Computed values

Sn9Si7 (P3m1, no. 156) (P = 6 GPa) was studied in GFN1-xTB (tight binding), where its volume equals 25.6 Å³/atom.
Within SCAN+rVV10, Cr3Ta2C2N3 (P3m1, no. 156) ((0001) plane strained biaxially by -2.25%) is found to have a volume of 8.9 Å³/atom.
VTa2Si2 (P4/mbm) was studied in MACE-MPA-0 (machine-learned potential) (remark: without LO-TO splitting), where its top optical phonon equals 472 cm-1.
When unstrained SnTe (Fm-3m) is measured, the volume is 31.55 Å³/atom (diffraction). rock-salt SnTe (-0.8% [001] uniaxial strain) was studied in HSE12, where its volume equals 31.7 Å³/atom.